HSE06 run on 2H-GaP, Sc dopant on a Ga site (Sc_{Ga}), on 1 of 18 sublattice sites finished: theoretical widest gap near the Fermi level = 2.182 eV, theoretical gap between filled and empty levels = 2.182 eV; vs experimental value: GaP (wurtzite, P63mc): band gap 2.13 eV (nanostructure, 4 K)
r2SCAN run on NaICl2 (R-3m), neutral Na vacancy defect (Vac_{Na}), 28 atoms per supercell, pure elements as reference finished: formation energy = 3.84 eV
optB88-vdW run on VCuZn6 (P4/mmm) finished: density of states within about 0.4 eV of the Fermi level = 0.441 states/eV per atom
HSE06 run on Ti5Mo (P-1), (001) surface, 6.6 Å film finished: work function = 4.29 eV
r2SCAN run on VCo4Al5 intermetallic (P4/mmm), neutral Co vacancy defect (Va_{Co}) (site 2 of 2), 40 atoms per supercell, pure elements as reference finished: formation energy = 1.30 eV
LDA run on V5Mn6Al (Immm) (remark: doubtful) finished: density of states within about 0.4 eV of the Fermi level = 0.696 states/eV per atom, spin polarisation near the Fermi level = -37.86 %, largest spin moment on one atom = 0.957 μB
SevenNet-l3i5 (machine-learned potential) run on barium strontium bismuth oxide BaSrBi4O12 (C2/m) finished: volume = 17.5 Å³/atom
HSE06 run on barium rhodium bismuth oxide BaRhBiO6 (P312), (11-20) surface plane, 5.4 Å thick layer finished: theoretical band gap = 1.33 eV
HSEsol run on CuLi4NCl2 (Immm), (100) surface plane, 7.2 Å thick layer finished: ionization energy = 4.08 eV
HISS run on SrAgIn2 intermetallic (Cmcm), neutral Ag antisite on the In site (Ag_{In}), 32-site supercell finished: density of states within about 0.4 eV of the Fermi level = 0.320 states/eV per atom
r²SCAN+rVV10 run on α-VSr2O4 (I4/mmm), (100) surface plane, 5.7 Å thick layer finished: work function = 2.40 eV
r2SCAN run on tantalum gallium phosphide Ta4GaP (P4/mcc), Pb dopant on a Ga site (Pb_{Ga}), on 1 of 4 sublattice sites finished: substitution energy = 3.21 eV
HSE06 run on NbIn (I4/mmm), Ga substituting for In, 1 in 12 (remark: doubtful: the cells may differ in a second way, such as a distortion that only some of them made, so their differences needn't come from the stated change) finished: substitution energy = -0.28 eV
HSE06 run on CaHfPd6 intermetallic (P4/mmm), Ba dopant on a Ca site (Ba_{Ca}), on 1 of 4 sublattice sites finished: density of states within about 0.4 eV of the Fermi level = 0.218 states/eV per atom
PBEsol run on calcium yttrium gold germanide CaYAuGe (F-43m), (110) surface plane, 5.0 Å thick layer finished: ionization energy = 3.32 eV
r2SCAN run on In2W3O12 (Pbcn) finished: formation energy = -2.17 eV/atom
BEEF-vdW run on Ni (R-3m), (0001) surface, 12.0 Å film (remark: doubtful: it includes the strain energy of another functional's geometry) finished: surface energy = 1.86 J/m2; vs experimental value: Ni (Fm-3m): mean surface energy 1.9 J/m² (at high temperature, weighted wire creep)
PBEsol run on lonsdaleite Ge, Ni on a lattice site (Ni_{Ge}), on 1 of 48 sublattice sites (remark: doubtful) finished: net spin moment of the cell = 0.221 μB, largest spin moment on one atom = 0.053 μB
r2SCAN run on La3Ba3AsP2Se3 (Cm) finished: formation energy = -2.02 eV/atom
PBEsol run on NiSi2 (Fm-3m), Pt substituting for Si, 1 in 32 finished: substitution energy = -1.24 eV
r2SCAN run on Mg4TeS3O16 (P-43m) finished: density = 1.893 g/cm³, mean distance to the nearest neighbour = 1.599 Å, lattice constant a = 7.969 Å, mean distance from S to its 4 nearest neighbours = 1.463 Å, mean distance from Te to its 4 nearest neighbours = 1.784 Å
HSE06 run on iridium nickel tin germanide Ir7NiSn3Ge (Cm) (remark: doubtful: it includes the strain energy of another functional's geometry) finished: energy of mixing from Ir7NiGe4 and Ir7NiSn4 in the C2/m structure = 17.91 meV/atom
PBEsol run on Hf12Al3Sn (P4/mmm), neutral Sn-on-Al antisite (site 2 of 2), 32-atom cell finished: density of states within about 0.4 eV of the Fermi level = 0.858 states/eV per atom
HSE06 run on ZnCd2S2Te (Imm2), (010) surface plane, 4.2 Å thick layer finished: ionization energy = 5.39 eV